formula & space group & case & theory & result & experiment \\
\hline
Ru$_2$S$_5$Sr & Cmc2$_1$, no. 36 & - & r2SCAN & calculated E$_{gap}$ 0.86 eV & - \\
Cu$_6$F$_6$O$_6$W & R-3, no. 148 & - & r2SCAN & D$_{calc}$ 6.10 g/cm3; decomposition energy ΔE$_d$ (compound minus competing phases) 89 meV atom⁻¹; cohesive energy 4.35 eV atom⁻¹ & - \\
BTa & Cmcm, no. 63 & no spin & r2SCAN & ΔE$_f$ -0.88 eV atom⁻¹ & - \\
Ga$_3$Si$_2$Ti & P4/mbm, no. 127 & - & r2SCAN & volume 16.7 Å³/atom & - \\
Ca$_2$Fe$_2$N$_5$Ta & R-3m, no. 166 & - & r2SCAN & ΔE$_f$ -0.72 eV atom⁻¹ & - \\
CaCo3Cu5 & Imm2 & - & r2SCAN & maximum local magnetic moment 1.95 μB; saturation magnetic polarisation J$_s$ 0.50 T; magnitude of the spin polarisation P at the Fermi energy 44 %; min(E$_{non}$-FM) − E$_{FM}$ 13 meV per magnetic atom & - \\
S & P3221 & - & rev-vdW-DF2 & D$_{calc}$ 2.25 g/cm3; decomposition energy ΔE$_d$ (compound minus competing phases) 17 meV atom⁻¹ & S (S8 molecular solid, Fddd): density 2.07 g/cm³ (298 K) \\
HfTe & I4$_1$md, no. 109 & (110) face & r2SCAN & work function Φ 3.51 eV & - \\
Rb7Li5Cd3Mn2Fe2Se14 & Cm & - & r²SCAN+rVV10 & volume 26.1 Å³/atom & - \\
Fe$_4$S$_2$Se$_3$Sn & I4/mmm, no. 139 & - & r²SCAN+rVV10 & maximum local magnetic moment 2.97 μB; saturation magnetic polarisation J$_s$ 0.00 T; magnitude of the spin polarisation P at the Fermi energy 0.00 %; min(E$_{non}$-FM) − E$_{FM}$ -220 meV per magnetic atom & - \\
FePd2Be3 & P4/mmm & - & PBEsol & D$_{calc}$ 8.03 g/cm3; decomposition energy ΔE$_d$ (compound minus competing phases) 33 meV atom⁻¹; density of states at the Fermi level 0.39 per eV per atom & - \\
B$_4$F$_{28}$Li$_4$Si$_3$ & I-43m, no. 217 & - & G0W0 from r²SCAN, before the exciton & calculated G₀W₀ quasiparticle gap (excitonic effects neglected) 13.30 eV & - \\
MgNb$_2$O$_6$ & P3, no. 143 & - & r2SCAN & magnetic moment per atom 0.00 μB per atom & - \\
AuBi$_4$NiSn$_2$ & P3m1, no. 156 & - & r²SCAN+rVV10 & magnetic moment per atom 0.00 μB per atom & - \\
CoS$_6$Zr$_3$ & Cm, no. 8 & - & r2SCAN & calculated E$_{gap}$ 0.13 eV & - \\
Be$_2$Cu$_2$HgO$_6$ & P1, no. 1 & - & r²SCAN+rVV10 & ΔE$_f$ -1.36 eV atom⁻¹ & - \\
BFe$_3$Sc$_3$Si$_2$ & P-62m, no. 189 & double counting: fixed, bands: pbesol, kelvin: 600 & PBEsol+DMFT at 600 K with a fixed double counting, paramagnetic & DMFT bandgap E$_g$ in the PM phase 0.0 eV; DMFT mass enhancement 1/Z 2.06; DMFT-calculated electronic heat capacity coefficient per f.u. 59.4 mJ/(mol K²); largest long-time local moment (z component, paramagnetic DMFT) 1.07 μB; highest DMFT-calculated instantaneous local moment along the quantization axis 2.06 μB & - \\
ordered Ba$_{0.4}$Sr$_{0.6}$O & Immm, no. 71 & - & r2SCAN & magnetic moment per atom 0.00 μB per atom & - \\
Ga$_2$O$_5$Se & P2$_1$/c, no. 14 & - & r²SCAN+rVV10 & volume 11.4 Å³/atom & - \\
Mn2WO5 & P21/c & - & r²SCAN+U & ΔE$_f$ -2.17 eV atom⁻¹ & - \\
Fe$_2$MnV$_3$ & P-3m1, no. 164 & - & r2SCAN & D$_{calc}$ 6.73 g/cm3; decomposition energy ΔE$_d$ (compound minus competing phases) 27 meV atom⁻¹; cohesive energy 4.55 eV atom⁻¹; density of states at the Fermi level 0.45 per eV per atom & - \\
As$_4$Tc & P-1, no. 2 & (10-1) face & r2SCAN & surface energy σ 0.78 J/m² & - \\
tetragonal spinel CuFe$_2$O$_4$ & - & - & r²SCAN+U & bulk modulus B$_0$ 173 GPa & - \\
Pt$_3$W & I4/mmm, no. 139 & - & r2SCAN & bulk modulus B$_0$ 309 GPa & - \\
O$_6$OsRu$_2$ & P4$_2$/mnm, no. 136 & - & r2SCAN & bulk modulus B$_0$ 272 GPa & - \\
GeSe$_2$ & Pmc2$_1$, no. 26 & - & r²SCAN+rVV10 & D$_{calc}$ 4.81 g/cm3; cohesive energy 3.42 eV atom⁻¹ & GeSe2 (orthorhombic): density 4.345 g/cm³; GeSe2 (phase not stated): cohesive energy 3.14 eV per atom (heats of formation) \\
LaRhCuZn & Pmma & - & r²SCAN+rVV10 & volume 17.8 Å³/atom & - \\
PtS$_2$Zn & P4$_2$/mmc, no. 131 & - & HSE06 & calculated direct gap E$_g$^dir 2.60 eV & - \\
Cr$_2$GeO$_5$ & Cmcm, no. 63 & - & r²SCAN+U & volume 10.8 Å³/atom & - \\
O$_4$SnTe & Pna2$_1$, no. 33 & - & r²SCAN+rVV10 & calculated E$_{gap}$ 2.85 eV & - \\
CuRhS2 & P3m1 & (01-12) surface & r2SCAN & surface energy σ 0.66 J/m² & - \\
O$_5$P$_2$ & C2, no. 5 & - & B3LYP & volume 14.3 Å³/atom & O5P2 (Pnma): volume 11.69 Å³/atom (diffraction) \\